Calculated properties

Au-Ag-Sn compound Au$_{2}$AgSn [#187]
functional: DFT (r2SCAN)
density of states within about 0.2 eV of the Fermi energy: 0.487 states/eV per atom
mean carrier speed at the Fermi energy: 8.034 10⁵ m/s

HfPtSi [F-43m]
functional: DFT-PBEsol
lattice parameter along the a axis: 6.039 angstrom
calculated density: 12.11 g/cc
⟨d$_{NN}$⟩: 2.615 angstrom
distance from hafnium to the closest atom in its first coordination shell: 2.615 angstrom
longest center-to-vertex distance in the Hf coordination polyhedron: 2.615 angstrom

ordered IrGe$_{0.5}$Si$_{0.5}$ [#225]
functional: SevenNet-0 (machine-learned potential)
lowest Γ-point phonon frequency excluding acoustic modes (imaginary reported as negative): -131.2 cm-1

TiTa2C3 [P-3m1], on the lattice of ZrTa2C3
functional: DFT-PBEsol
density of states within about 0.2 eV of the Fermi energy: 0.330 states/eV per atom
unscreened plasma energy averaged over polarisation directions: 6.273 eV
ħω_p,ab: 6.237 eV
intraband plasma frequency ω$_{p}$ (E ∥ c): 6.346 eV
orientationally averaged ρλ figure of merit: 9.277 10⁻¹⁶ Ω m²
basal-plane resistivity scaling figure of merit (ρ$_{0λ}$): 9.341 10⁻¹⁶ Ω m²

ordered Cd$_{0.5}$Mg$_{0.5}$S [#160]
functional: DFT-PBEsol
atomic volume: 24 Å3/atom

CoCuAl3 [P3m1]
functional: SevenNet-0 (machine-learned potential)
c$_{44}$: 37.58 GPa
ν$_{H}$: 0.349
longitudinal sound velocity v$_{l}$ (polycrystalline): 6.062 km s⁻¹
isotropic aggregate V$_{S}$: 2.921 km s⁻¹
Debye temperature from elastic wave velocities: 404.1 K

scandium yttrium nitride Sc$_{3}$YN [#221]
functional: PET-MAD-S 1.6 (machine-learned potential)
lowest Γ-point phonon frequency excluding acoustic modes (imaginary reported as negative): 155.5 cm-1

Hf$_{2}$CO [#160]
functional: AM05
density of states within about 0.2 eV of the Fermi energy: 0.341 states/eV per atom

zinc-blende AlAs [#216], -2% biaxial strain in the (111) plane
functional: MS2
hole effective mass m$_{h}$* harmonically averaged over directions: 0.294 mₑ
strain energy per atom: 10.45 meV per atom
direction-averaged in-plane stress σ$_{ip}$ (positive for tension): -3.681 GPa

rock-salt SrSe, -2.4% uniaxial strain along [110]
functional: DFT-PBE
hole effective mass m$_{h}$* harmonically averaged over directions: 0.415 mₑ

ilmenite-type MgGeO$_{3}$ [#148], at 8 GPa
functional: HSE06@PBE
calculated lowest direct bandgap: 6.236 eV
observed: MgGeO3 (Pbca) at ambient pressure: optical gap = 5.68 eV (polycrystal, 295 K, diffuse reflectance)

Al$_{3}$PAs$_{2}$ [#119]
functional: vdW-DF-cx
remark: without LO-TO splitting
top zone-centre optical mode: 427 cm-1